Calculated properties

- Ni4CuAl3 (P4/mmm, No. 123): PET-OMat-S (machine-learned potential) (remark: without LO-TO splitting) highest zone-center phonon 391 cm-1
- La2TiO5 (Pnma, No. 62), (010) in-plane biaxial strain of +1%: r2SCAN lattice constant a 11.14 Å, lattice constant b 3.892 Å, lattice constant c 11.55 Å, density 5.381 g/cm³, mean distance to the nearest neighbour 2.082 Å, shortest distance from Ti to its first shell of neighbours 1.788 Å [lab value: La2TiO5 (Pnma): a = 11.009, b = 3.943, c = 11.406 Å (diffraction, on the paper's own axes); unstrained La2TiO5 (Pnma): density = 5500 kg/m³, or 5.5 g/cm³]